DFT results

1. BaMgC2O6 [R-3]: LDA volume 11.5 Å³ per atom [experiment: BaMgC2O6 (R32): volume 12.19 Å³/atom (diffraction)]
2. NbSnS2Se2 [P-6m2], at 1.5 GPa: LDA+SOC density of states within about 0.2 eV of the Fermi level 0.557 states/eV per atom
3. Pt2InZn [Pmmm]: HSE (remark: doubtful) mean Fermi velocity 11.02 10⁵ m/s
4. HfPtSSe3 [P3m1], +1.5% isotropic strain within the (0001) plane: r2SCAN+D3(BJ) (remark: without LO-TO splitting) highest zone-center phonon frequency 298 cm⁻¹
5. NaGeSb [R3m]: SevenNet-l3i5+D3(BJ) (machine-learned potential) (remark: doubtful: it relaxed to a cell whose proportions differ from the given one's by over 8%) formation energy -0.17 eV per atom
6. ZrRu3O8 (zirconium ruthenium oxide) [Immm]: vdW-DF density of states within about 0.4 eV of the Fermi level 0.646 states/eV per atom
7. HfZrSe3Te [P3m1]: r2SCAN+D3(BJ) volume 26.7 Å³ per atom
8. HfV2Rh9 intermetallic [P-3m1]: HSE density of states within about 0.4 eV of the Fermi level 0.428 states/eV per atom, highest zone-centre vibration of the computed cell 277.4 cm⁻¹
9. KPtO6I [P312], +1.5% isotropic strain within the (11-20) plane: GGA-PBEsol volume 15.9 Å³ per atom
10. Na4AuIBrCl [P2/m], under uniaxial strain of +1.6% in the [001] direction: r²SCAN (remark: without LO-TO splitting) highest zone-center phonon frequency 197 cm⁻¹
11. Ti3WCu2 intermetallic [P4/mmm]: PET-MAD-S 1.6 (machine-learned potential) formation energy -0.04 eV per atom
12. CdYZn4 intermetallic [P6/mmm]: AM05 volume 17.8 Å³ per atom
13. cubic antiperovskite Mg3NAs: GGA-PBEsol Poisson's ratio (Hill average) 0.178, longitudinal speed of sound in a polycrystal 7.307 km/s, transverse speed of sound in a polycrystal 4.574 km/s, elastic Debye temperature 610.0 K
14. AgAlO2 [Pna21], -2.4% biaxial strain in the (001) plane: r²SCAN energy relative to the unstrained cell 7.167 meV/atom, mean in-plane stress, positive in tension -3.926 GPa
15. CaZr2TeO8 [Cmmm], +3% biaxial strain in the (001) plane, other dimensions held: HSE mean distance to the nearest neighbour 2.008 Å, shortest distance from Te to its first shell of neighbours 1.930 Å, longest distance from Te to its first shell of neighbours 2.003 Å
16. Zr2TiMnAl3 intermetallic [P6mm]: GGA-PBEsol elastic constant C13 59.04 GPa, elastic constant C33 208.6 GPa, elastic constant C44 80.00 GPa, highest zone-centre vibration of the computed cell 489.8 cm⁻¹, largest spin moment on one atom 1.999 μB, Poisson's ratio (Hill average) 0.208
17. W8SiGe3 [P422]: GGA-PBEsol bulk modulus 274 GPa
18. La2PSe [P4/mmm]: GGA-PBEsol elastic constant C13 21.90 GPa, elastic constant C33 200.3 GPa, elastic constant C44 27.05 GPa, Drude plasma energy (mean over directions) 4.182 eV, Drude plasma energy (in the basal plane) 4.158 eV, Drude plasma energy (along c) 4.231 eV
19. KRbLaYTeS3 [Pm]: r²SCAN (remark: doubtful) mean electron effective mass 0.59 electron masses
20. Pb3Hg2SeTe4 [R-3m]: LDA lowest optical phonon at the zone centre (negative if imaginary) -28.20 cm⁻¹
21. BaCaW2O8 (barium calcium tungsten oxide) [I-4]: r²SCAN density 6.230 g/cm³, mean distance to the nearest neighbour 1.921 Å, lattice constant a 5.469 Å, lattice constant c 12.00 Å, mean distance from Ca to its 8 nearest neighbours 2.556 Å, mean distance from Ba to its 8 nearest neighbours 2.688 Å
22. Ti2Mo2C3 [C2/m], +2.25% biaxial strain in the (001) plane, other dimensions held: r²SCAN mean distance to the nearest neighbour 2.108 Å, shortest distance from Mo to its first shell of neighbours 2.108 Å, longest distance from Mo to its first shell of neighbours 2.170 Å
23. Cd3Hg2S4Te [Imm2], +3% isotropic strain within the (100) plane: r²SCAN (remark: without LO-TO splitting) highest zone-center phonon frequency 262 cm⁻¹
24. AgHg2AlSe4 (silver mercury aluminum selenide) [I-42m]: SevenNet-l3i5 (machine-learned potential) lowest optical phonon at the zone centre (negative if imaginary) 23.42 cm⁻¹